Calculated properties

| Formula | Space group | Functional | Formation energy [eV/atom] | expt. |
|---|---|---|---|---|
| Cs3CoCl5 | Pnma | r²SCAN+U+rVV10 | -1.9 | - |
| beta-GaO2H | - | r²SCAN+rVV10 | -1.8 | GaO2H (Pnma): formation enthalpy = -705.1 kJ/mol (powder, from solubility measurements and heat-capacity entropy) |
| ordered Mg0.25Zn0.75O | #8 | r²SCAN | -1.9 | - |
| Sn3Os2 | #116 | HSE06 | 0.1 | - |